Computed values

DFT-HSE06 gives an indium gallium zinc oxide(11-20) slab (space group R3m) (8.3 Å thin film) a calculated VBM–CBM gap of 3.0 eV. Experiment gives bulk InGaZnO4 (phase not stated) a band gap of 3.4 eV. HSE06@PBE gives Ge1 Se2 Sn1 (space group Pmc21) a calculated VBM–CBM gap of 1.1 eV. PBE0@PBE predicts that a β-cristobalite silicon(IV) oxide(110) slab (space group I-42d) (8.8 Å thin film) has a calculated VBM–CBM gap of 6.4 eV. Experiment gives bulk SiO2 (α-quartz, P3121) a band gap of 8.9 eV. PBE+D3(BJ) predicts that a 2D sheet of In2 Se1 Te1 (space group R3m) (1-layer-thick film) has a calculated VBM–CBM gap of 1.1 eV. DFT-PBEsol predicts that a S2 Se2 Te1 Zn5(11-20) slab (space group R3m) (7.9 Å thin film) has a calculated VBM–CBM gap of 2.0 eV. HSEsol gives yttrium nickel antimonide (YNiSb) (space group F-43m) a calculated VBM–CBM gap of 0.4 eV. PBEsol+SOC predicts that a film, in (0001) orientation, of Th-Cd compound ThCd3 (~10 Å thick) has a calculated VBM–CBM gap of 0.0 eV. PW91 gives a film, in (010) orientation, of tungsten molybdenum silicide (WMoSi4) (thickness ≈ 8 Å, indexed as {001} in the underlying tetragonal cell) a calculated VBM–CBM gap of 0.0 eV. DFT-PBE gives Al1 Cr1 Mn1 O6 V1 (space group R3) a calculated VBM–CBM gap of 0.0 eV. DFT-PBE predicts that a (0001) slab of Pt-Ga compound Pt2Ga3 (space group P-3m1) (15.6 Å thin film) has a calculated VBM–CBM gap of 0.0 eV. BLYP predicts that a sheet of WSSe has a calculated VBM–CBM gap of 1.3 eV. DFT-HSE06 gives a sheet of Hf3ZrS4Se4 (space group Pm) (1 layer) a calculated VBM–CBM gap of 1.4 eV. DFT (LDA) predicts that the (100) surface of TiMo (space group Cmmm) (14.3 Å film) has a calculated VBM–CBM gap of 0.0 eV. DFT-PBE gives zirconium hafnium oxide (ZrHf3O8) (space group Pmm2) a calculated VBM–CBM gap of 4.5 eV. r²SCAN+D3(BJ) predicts that a (0001) slab of Li-Mg compound LiMg2 (space group P63/mmc) (22.7 Å thin film) has a calculated VBM–CBM gap of 0.0 eV. r²SCAN+rVV10 predicts that Al1 As1 Ga3 In1 Sb4 (space group Cm) has a calculated VBM–CBM gap of 0.5 eV. DFT-HSE06 predicts that Li2 N4 Na2 Nb1 Sc1 (space group Pm) has a calculated VBM–CBM gap of 1.9 eV. PBE0 predicts that cubic gallium mononitride has a calculated VBM–CBM gap of 3.5 eV. Experimentally, it has a band gap of 3.3 eV (zincblende, 0 K). r²SCAN+rVV10 predicts that the (110) surface of GdC2 (space group I4/mmm) (10.4 Å film) (remark: not the ground state) has a calculated VBM–CBM gap of 0.0 eV. DFT-PBE predicts that a film, in (001) orientation, of Rh-Co compound RhCo (t_film ≈ 8 Å, surface ∥ parent {10-11}_hex) has a calculated VBM–CBM gap of 0.0 eV. PBE+D3(BJ) predicts that a 2D sheet of Sb4 Se3 Te3 (space group Pm) (2L) has a calculated VBM–CBM gap of 0.3 eV. Experimentally, bulk Sb2Se1.5Te1.5 (alloy) has an optical gap of 0.09 eV (optical properties). r²SCAN+rVV10 predicts that rhenium molybdenum telluride (Re3MoTe8) (space group Pm) has a calculated VBM–CBM gap of 0.0 eV. r²SCAN+D3(BJ) gives a 2D sheet of Al2 Cl1 P1 (space group Pmn21) (2L) a calculated VBM–CBM gap of 0.9 eV. DFT-HSE06 predicts that ScAl4InN6 (space group C2/m) has a calculated VBM–CBM gap of 3.8 eV. HSE06@PBE predicts that a disodium telluride(111) slab (space group Fm-3m) (8.4 Å thin film) has a calculated VBM–CBM gap of 2.9 eV. PBE0@PBE gives alpha-germanium(II) selenide a calculated VBM–CBM gap of 1.8 eV. Measurements on it find a band gap of 1.08 eV (indirect). TPSS gives aluminium trichloride (space group Pm-3m) a calculated VBM–CBM gap of 1.2 eV. rev-vdW-DF2 predicts that a 2D sheet of CdCl2-type cobaltous chloride (1-layer-thick film) (remark: doubtful: the gap is so narrow that the bands may be crossed or inverted) has a calculated VBM–CBM gap of 0.1 eV. In the lab, CoCl2 (R-3m) shows a band gap of 3.9 eV (film, 1 layer, scanning tunnelling spectroscopy at low temperature). HSE06@PBE gives a film, in (11-20) orientation, of Al1 Ga1 P1 Sb1 (around 8 Å in thickness, indices relative to the ordered structure's axes, outermost Sb exchanged for N) a calculated VBM–CBM gap of 2.0 eV. DFT-r2SCAN gives vacancy-ordered double perovskite rubidium chloroplatinate a calculated VBM–CBM gap of 2.2 eV. RPBE gives InBi (space group P4/nmm) a calculated VBM–CBM gap of 0.0 eV. DFT-PBEsol predicts that a 2D sheet of tin platinum sulfide (SnPtS4) (space group P2/m) (1-layer-thick film) has a calculated VBM–CBM gap of 1.2 eV.